Simulation summary

Within HSE06, orthorhombic BiSeO3Cl (space group P2_12_12_1) is found to have a computed min. direct gap of 4.85 eV, a computed E_g (with SOC) of 4.07 eV and a computed lowest direct energy gap with spin–orbit effects of 4.10 eV.

Within HSE06, Ge7Si9 (space group P1) is found to have a computed min. direct gap of 1.11 eV and a computed E_g (with SOC) of 0.97 eV.

monoclinic K2Cd(SeCN)4·2H2O (space group C2/c) was studied in HSE06, where its computed min. direct gap equals 4.00 eV and its computed E_g (with SOC) equals 3.99 eV.

monoclinic HgCsIBr2 (space group P2_1/m) was studied in HSE06, where its computed min. direct gap equals 3.17 eV, its computed E_g (with SOC) equals 3.01 eV and its computed lowest direct energy gap with spin–orbit effects equals 3.01 eV.

monoclinic V2CrTe3Se (space group Cm) was studied in HSE06, where its computed min. direct gap equals 0.58 eV.

monoclinic Mn2Zn3Si4O14 (space group C2/c) was studied in r2SCAN+U, where its computed min. direct gap equals 1.98 eV.

Within HSE06, monoclinic LaPb2NaCl8 (space group P2/m) is found to have a computed min. direct gap of 4.57 eV, a computed E_g (with SOC) of 3.92 eV and a computed lowest direct energy gap with spin–orbit effects of 3.92 eV.

hexagonal Ca3As2P (space group P-62m) was studied in HSE06, where its computed min. direct gap equals 1.67 eV and its computed E_g (with SOC) equals 0.40 eV.

Within HSE06, rhombohedral ZnK4As2 (space group R-3m) is found to have a computed min. direct gap of 1.49 eV and a computed E_g (with SOC) of 1.42 eV.

hexagonal tin(IV) sulfide (space group P6_3/mmc) was studied in HSE06, where its computed min. direct gap equals 2.53 eV, its computed E_g (with SOC) equals 2.25 eV and its computed lowest direct energy gap with spin–orbit effects equals 2.52 eV. Measurements on SnS2 (P-3m1) find a smallest direct gap of 2.88 eV (optical measurement) and a band gap of 2.2 eV (298 K, direct).

Within GW (G0W0@r2SCAN), monoclinic ordered Sc0.25Al0.75N (space group Cm) is found to have a computed min. direct gap of 5.57 eV, a QP renormalization factor Z_VBM of 0.78 and a Z factor at the conduction band edge of 0.82.

Within HSE06, CaBe2(PO4)2 (space group P21/c) is found to have a computed min. direct gap of 7.87 eV and a computed E_g (with SOC) of 7.87 eV.

Within HSE06, monoclinic Hf2ZnNa2Se6 (space group C2/m) is found to have a computed min. direct gap of 2.20 eV, a computed E_g (with SOC) of 1.59 eV and a computed lowest direct energy gap with spin–orbit effects of 2.18 eV.

CuPd2F6 (space group P42/mnm) was studied in HSE06, where its computed min. direct gap equals 3.38 eV.

orthorhombic Y4O4S3 (space group Amm2) was studied in HSE06, where its computed min. direct gap equals 3.09 eV and its computed E_g (with SOC) equals 3.09 eV.

Within HSE06, Li3Y(BO3)2 (space group P21/c) is found to have a computed min. direct gap of 7.08 eV and a computed E_g (with SOC) of 6.98 eV.

Within r2SCAN+rVV10, monoclinic C9H4FeN2O4 (space group P2_1/c) is found to have a computed min. direct gap of 1.12 eV.

Within HSE06, rhombohedral GdNaTe2 (space group R-3m) is found to have a computed min. direct gap of 1.97 eV and a computed E_g (with SOC) of 1.55 eV.

orthorhombic VIn2F4 (space group Pbam) was studied in HSE06, where its computed min. direct gap equals 0.27 eV.

monoclinic Mn3Fe3P4O16 (space group P2_1) was studied in HSE06, where its computed min. direct gap equals 3.97 eV.

monoclinic Rh2PtK2O6 (space group C2/m) was studied in HSE06, where its computed min. direct gap equals 3.41 eV, its computed E_g (with SOC) equals 3.20 eV and its computed lowest direct energy gap with spin–orbit effects equals 3.42 eV.

hexagonal lead(II) sulfide (space group P6_3/m) was studied in HSE06, where its computed min. direct gap equals 2.26 eV, its computed E_g (with SOC) equals 1.54 eV and its computed lowest direct energy gap with spin–orbit effects equals 1.62 eV. Experimentally, PbS (Fm-3m) has a band gap of 0.41 eV (direct). Experimentally, PbS (rocksalt, Fm-3m) has a smallest direct gap of 0.41 eV (300 K).

orthorhombic CrGaNa2F8 (space group Cmmm) was studied in HSE06, where its computed min. direct gap equals 5.26 eV.

orthorhombic MgCuRbTe2 (space group Cmme) was studied in HSE06, where its computed min. direct gap equals 3.11 eV, its computed E_g (with SOC) equals 2.82 eV and its computed lowest direct energy gap with spin–orbit effects equals 2.98 eV.